First-principles data

orthorhombic C4H6I2N2Zn (space group Cmcm) by LDA -> volume 16 Å³ per atom; vs experiment: volume 17.37 Å³/atom (220 K, diffraction)
rhombohedral Sc2BiS (space group R-3m) by r2SCAN -> electronic DOS in a window of about ±0.2 eV centered on the Fermi energy 0.500 states/eV per atom, mean carrier speed at the Fermi energy 4.475 10⁵ m/s, arithmetic mean of the Voigt and Reuss shear moduli 47.70 GPa, Hill-averaged Young's modulus 119.4 GPa, single-crystal elastic constant C11 132.0 GPa, single-crystal elastic constant C12 39.61 GPa
orthorhombic ordered Mg0.4Zn0.6Te (space group Imm2) by PBEsol -> volume 30 Å³ per atom
stannite CZGS by PBEsol+D3(BJ) -> volume 18 Å³ per atom
monoclinic MgGeAl2In2Te8 (space group Cm) by MS-B86bl (remark: doubtful: it includes the strain energy of another functional's geometry) -> E_form -0.3 eV per atom
monoclinic GaAl4BP6 (space group Cm), +3% uniaxial deformation along [010] by GFN1-xTB (tight binding) -> volume 20 Å³ per atom
Mn4Cu3Al (space group Immm), at 3 GPa by PBEsol -> electronic DOS in a window of about ±0.2 eV centered on the Fermi energy 0.829 states/eV per atom
LaPdAuSn2 (space group P4/nmm), +0.75% uniaxial strain along [110] by vdW-DF-C09 -> volume 23 Å³ per atom
orthorhombic Ta5Mo (space group Cmmm), external pressure of 8 GPa by r2SCAN -> electronic DOS in a window of about ±0.2 eV centered on the Fermi energy 1.042 states/eV per atom
rhombohedral PdCu (space group R-3m), external pressure of 3 GPa by r2SCAN -> ΔV/V0 -1.652 %
trigonal BaCaIrZn6 (space group P3m1) by r2SCAN -> volume 20 Å³ per atom
monoclinic C4H10N2S4 (space group P21/c), +3% shear deformation between [010] and [001] by rVV10 (remark: doubtful) -> hole effective mass (harmonic mean over directions) 1.319 m₀
tetragonal TiPtNiHg (space group I-4m2) by HSE06 -> calculated band-gap energy 0.0 eV
tetragonal NbTe4 (niobium tetratelluride) (space group P4/mcc), ε_biax = -0.75% in the (100) plane by N12 -> total energy per atom referenced to zero strain 0.752 meV/atom, average in-plane stress (tensile positive) -0.497 GPa
tetragonal Sc6Cu2ZnAg3 (space group I4mm) by r2SCAN -> single-crystal elastic constant C33 120.5 GPa, single-crystal elastic constant C44 54.28 GPa, Poisson's ratio from the Hill-averaged bulk and shear moduli 0.308, vL (polycrystal) 4.942 km s⁻¹, transverse elastic wave velocity in the polycrystal 2.601 km s⁻¹, Debye temperature ΘD from the average sound velocity 326.2 K
tetragonal La2RhIn4Pb2 (space group I4/mmm), using the La2RhIn4Ge2 cell parameters by rMS-RPBEl -> electronic DOS in a window of about ±0.2 eV centered on the Fermi energy 0.357 states/eV per atom
tetragonal BaCu2O2 (space group I41/amd), ε_biax = -1.5% in the (110) plane by HSE06 -> volume 17 Å³ per atom; vs experiment: unstrained BaCu2O2 (I41/amd): volume 16.48 Å³/atom (diffraction)
hexagonal CeZnIn (space group P63/mmc), ε_biax = +0.75% in the (11-20) plane by HSEsol (remark: doubtful: the cells may be in different spin or electronic states, so their differences needn't come from the stated change) -> electronic DOS in a window of about ±0.2 eV centered on the Fermi energy 0.443 states/eV per atom, spin polarization around the Fermi energy 2.17 %, maximum local spin moment 1.181 μB
AgCuInTe3 (space group Cm) by PBEsol -> electronic DOS in a window of about ±0.2 eV centered on the Fermi energy 0.458 states/eV per atom
tetragonal NbNi (space group P4/mmm) by PBEsol -> volume 14 Å³ per atom
hexagonal SrZnOTe (space group P63mc) by r2SCAN -> volume 24 Å³ per atom
hexagonal Ti2Sn (space group P63/mmc), +1.2% shear deformation between [1-100] and [0001] by PET-MAD-S 1.6 (machine-learned potential) -> total energy per atom referenced to zero strain 0.465 meV/atom, shear stress component 0.685 GPa
monoclinic SbP (antimony monophosphide) (space group C2/m), external pressure of 2 GPa by r2SCAN -> electronic DOS in a window of about ±0.2 eV centered on the Fermi energy 0.207 states/eV per atom, mean carrier speed at the Fermi energy 10.59 10⁵ m/s
monoclinic InGaSbAs (space group Cm), external pressure of 0.5 GPa by r2SCAN -> unit-cell parameter a 14.33 angstrom, cell parameter along the b axis 4.316 angstrom, c-axis lattice parameter 7.479 angstrom, density ρ 5.559 g/cm3, mean NN distance 2.566 angstrom, shortest bond length from Ga to its first coordination sphere 2.466 angstrom